According to DFT-PBEsol, monoclinic CaIn2C2 in P2/m, no. 10 has a density of states within about 0.2 eV of the Fermi level of 0.270 states/eV per atom.
According to DFT-PBEsol, tetragonal Zr2SbN2 in I4/mmm, no. 139 (under 2 GPa) has a density of states within about 0.2 eV of the Fermi level of 0.133 states/eV per atom.
At the DFT-PBE level, tetragonal NbRu (under 3 GPa) shows a density of states within about 0.2 eV of the Fermi level of 1.145 states/eV per atom and a mean Fermi velocity of 4.726 10⁵ m/s.
At the rSCAN level, B2 LaZn shows a density of states within about 0.2 eV of the Fermi level of 1.008 states/eV per atom and a mean Fermi velocity of 4.079 10⁵ m/s.
According to DFT-PBE, cubic ordered Sn0.375Si0.125Ge0.5 in P-43m, no. 215 has a density of states within about 0.2 eV of the Fermi level of 0.035 states/eV per atom.
At the DFT-PBEsol level, orthorhombic Ru2CuAl5 in Pmm2, no. 25 shows a density of states within about 0.2 eV of the Fermi level of 0.285 states/eV per atom.
At the DFT-PBEsol level, orthorhombic Cd5ZnP2BiAs in Amm2, no. 38 shows a density of states within about 0.2 eV of the Fermi level of 0.102 states/eV per atom.
At the PBE+D3(BJ) level, trigonal ordered NbS1.5Te0.5 in P3m1, no. 156 shows a density of states within about 0.2 eV of the Fermi level of 0.963 states/eV per atom.
According to DFT-PBEsol, cubic Mn3InN in Pm-3m, no. 221 has a density of states within about 0.2 eV of the Fermi level of 0.806 states/eV per atom, a spin polarisation near the Fermi level of -29.20 % and a largest spin moment on one atom of 0.996 μB.
According to DFT-PBE, monoclinic TiTa2W3 in P2/m, no. 10 (-1.2% isotropic strain within the (100) plane) has a density of states within about 0.2 eV of the Fermi level of 0.981 states/eV per atom, an energy relative to the unstrained cell of 5.310 meV/atom and a mean in-plane stress, positive in tension of -4.048 GPa.
At the DFT (LDA) level, rhombohedral NaVO2 in R-3m, no. 166 (remark: not the ground state) shows a density of states within about 0.2 eV of the Fermi level of 0.785 states/eV per atom, a mean Fermi velocity of 0.926 10⁵ m/s, a spin polarisation near the Fermi level of 89.80 % and a largest spin moment on one atom of 1.978 μB. In experiments on NaVO2 (C2/m), the ordered moment is 0.98 μB (powder, for V).
According to optB88-vdW, tetragonal LiMgBi in P4/nmm, no. 129 has a density of states within about 0.2 eV of the Fermi level of 0.220 states/eV per atom, a shear modulus (Hill average) of 21.26 GPa, a Young's modulus (Hill average) of 53.04 GPa, an elastic constant C11 of 63.67 GPa, an elastic constant C12 of 26.55 GPa and an elastic constant C13 of 20.22 GPa.